Computed values

formula; space group; system; lab value; functional; remark; ΔE_f [eV per atom]
orthorhombic BaMg5Pt2; Immm; -; -; PET-OMat-S (machine-learned potential); -; -0.58
monoclinic As3Ga5PSb; Cm; -; -; DFT (LDA); doubtful: it includes the strain energy of another functional's geometry; -0.29
orthorhombic Bi4La2SbY3; Imm2; -; -; MACE-MPA-0 (machine-learned potential); -; -1.01
orthorhombic GaMgPd; Pnma; -; -; DFT-r2SCAN; -; -0.60
HfTeSe4; P2/m; -; -; DFT (LDA); doubtful: it includes the strain energy of another functional's geometry; -0.63
monoclinic S4Te2W3; Cm; two-dimensional structure, number of layers: 1; -; DFT-r2SCAN; doubtful: it includes the strain energy of another functional's geometry; -0.59
trigonal IrPt2; P-3m1; -; -; MS0; doubtful: it includes the strain energy of another functional's geometry; 0.07
tetragonal AuGa2RhSr; P4/nmm; -; -; rev-vdW-DF2; doubtful: it includes the strain energy of another functional's geometry; -0.64
monoclinic Co5CuNi5; Cm; -; -; DFT-HSE06; doubtful: it includes the strain energy of another functional's geometry; -0.04
MnRe5Cd2Ge4; Cmmm; -; -; DFT-HSE06; not the ground state; 0.32
tetragonal AlAu4Ba2Ge3; P-4m2; -; -; r2SCAN+SOC; doubtful: it includes the strain energy of another functional's geometry; -0.58
auricupride (AuCu3); -; -; formation enthalpy -29 kJ/mol, or -0.074 eV/atom (320 K); r2SCAN+SOC; doubtful: it includes the strain energy of another functional's geometry; -0.06